HSE06@PBE run on GaCl2 in Pnna, #52 finished: calculated smallest valence-to-conduction band gap at the same k-point = 4.585 eV
PBE+D3 run on wurtzite AlN, substitutional C impurity at the N site, +0.75% biaxial strain in the (0001) plane, 1/18 doping finished: calculated widest DOS gap near the Fermi level EF = 3.349 eV, calculated E_LUMO − E_HOMO = 0.250 eV [experimental value: undoped AlN (wurtzite, P63mc): band gap 6.2 eV (298 K)]
GGA-PBE run on zinc blende CdSe, substitutional Mn impurity at the Cd site, with 25% manganese finished: M_tot per cell = 5 Bohr magnetons, maximum local spin moment = 4.159 Bohr magnetons
GGA-PBEsol run on WZrSi in Ima2, #46, (010) surface, 6.2 Å thick film finished: D(E) averaged from about 0.2 eV below to about 0.2 eV above EF = 1.166 states/eV per atom
MS2 run on AlSb in F-43m (remark: doubtful: it includes the strain energy of another functional's geometry) finished: formation enthalpy = -0.22 eV per atom [experimental value: formation enthalpy -50.4 kJ/mol (298 K)]
GGA-PBE run on NbAs2 in C2/m, #12, (100) surface, 12.3 Å thick film finished: γ_surf = 1.41 J/m2
DFT-LDA run on L12-ordered PtFe3 finished: D(E) averaged from about 0.2 eV below to about 0.2 eV above EF = 1.289 states/eV per atom, DOS spin polarization near EF = -34.53 %, maximum local spin moment = 2.549 Bohr magnetons [experimental value: ordered moment 2.7 μB (for Fe)]
GGA-PBE run on ordered Hf0.5Zr0.5O2 in P-4m2, #115, neutral Zr-on-Hf antisite defect, 24-atom cell, chemical potentials of the pure elements (remark: doubtful) finished: formation enthalpy = 0.27 eV
GGA-PBE run on Cd3SSeTe in Imm2, #44 finished: formation enthalpy = -0.56 eV per atom
DFT-LDA run on B6P5N in P31m, #157 (remark: doubtful: it includes the strain energy of another functional's geometry) finished: energy of mixing ΔE_mix (reference states: BN and BP, both in space group P63mc) = 172.8 meV per atom
GGA-PBE run on ordered Ta0.5Nb0.5N in P-6m2, #187, (11-20) surface, 8.9 Å thick film finished: D(E) averaged from about 0.2 eV below to about 0.2 eV above EF = 0.548 states/eV per atom
optB86b-vdW run on VTiSi4 in F222, #22 finished: D(E) averaged from about 0.2 eV below to about 0.2 eV above EF = 0.339 states/eV per atom
PBE+D3(BJ) run on InSbSeTe2 in R3m, #160, ultrathin sheet, layer count 2 (remark: doubtful) finished: E_vac − E_CBM = 5.15 eV
LAK run on ordered Mg0.4Cd0.2Zn0.4O in R3m, #160, substitutional Fe impurity at the Zn site (site 2 of 2), with 25% iron (remark: doubtful: the moment doesn't fit the electron count, so bands are partly filled on this k-mesh) finished: M_tot per cell = 4.325 Bohr magnetons, maximum local spin moment = 3.819 Bohr magnetons
GGA-PBE run on C40 WSi2, neutral W vacancy defect, in the tungsten-rich limit, using a cell of 27 atoms finished: formation enthalpy = 1.95 eV
MACE-MPA-0 (machine-learned potential) run on ordered AlAs0.5P0.5 in P3m1, #156, neutral Al vacancy defect (next to 3 As and 1 P), 36-atom cell, chemical potentials of the pure elements finished: formation enthalpy = 3.82 eV
HSE06@PBE run on Y2O3 in R-3c, #167 finished: calculated smallest valence-to-conduction band gap at the same k-point = 6.200 eV [experimental value: Y2O3 (bixbyite, Ia-3): band gap 5.5 eV]
PBE+D3(BJ) run on PbSr2BaO in P4/mmm, #123 finished: formation enthalpy = -1.48 eV per atom
GGA-PBEsol run on awaruite (FeNi3), (111) surface, 4.0 Å thick film finished: E_vac − EF = 5.12 eV
PW91 run on ordered W0.5Mo0.5Ge0.5Si1.5 in P4mm, #99, (110) surface, 9.1 Å thick film finished: E_vac − EF = 4.31 eV
GGA-PBEsol run on Mg5Zn2O7 in C2/m finished: harmonic mean of the directional hole effective masses = 1.570 m0, GH = 106.4 GPa, aggregate Young's modulus Y (VRH) = 262.8 GPa
GGA-PBE run on CCTO (Ti4Cu3CaO12), substitutional Fe impurity at the Ti site, with 12.5% iron finished: cell parameter a = 7.420 Å, average distance from the dopant site to its 6 nearest neighbors = 1.920 Å, ΔV_atom/V_atom = -1.397 %
r²SCAN run on CaRuO3 in Pnma, (100) surface, 8.3 Å film finished: E_vac − EF = 4.36 eV
GGA-PBE run on rock-salt ScN in Fm-3m, neutral O interstitial, 32-atom cell finished: maximum atomic displacement in the host lattice = 0.375 Å
rev-vdW-DF2 run on ordered Sn0.25Ge0.75S0.375Se0.625 in Pm, #6, ultrathin sheet, layer count 2 (remark: doubtful: the reference from which the result counts may be unsound) finished: E_vac − E_CBM = 3.93 eV
PBE+D3(BJ) run on GeSiO4 in Pmn21, (100) surface, 6.9 Å film (remark: doubtful: it includes the strain energy of another functional's geometry) finished: γ_surf = 2.55 J/m2
GGA-PBEsol run on Ga2AlIn3P3As3 in Cm, #8 finished: formation enthalpy = -0.25 eV per atom
r²SCAN run on Al2BiGa5O12 in R3, #146 (remark: doubtful: it includes the strain energy of another functional's geometry) finished: formation enthalpy = -2.23 eV per atom
r²SCAN+D3(BJ) run on InGaAl2N4 in I-4 finished: V/N = 11.7 Å3/atom
CHGNet 0.3.0 (machine-learned potential) run on L10 PtCo in P4/mmm, #123, (110) surface, 5.6 Å thick film finished: γ_surf = 1.38 J/m2
GGA-PBEsol run on orthorhombic Ba2SiO4 in Pnma, N substituting for O (3-fold site), 1 in 16 (remark: doubtful) finished: maximum local spin moment = 0.267 Bohr magnetons
SevenNet-0 (machine-learned potential) run on ordered Sr0.5Ca0.5S0.5Te0.5 in R3m, #160, (11-20) surface, 6.6 Å thick film finished: γ_surf = 0.61 J/m2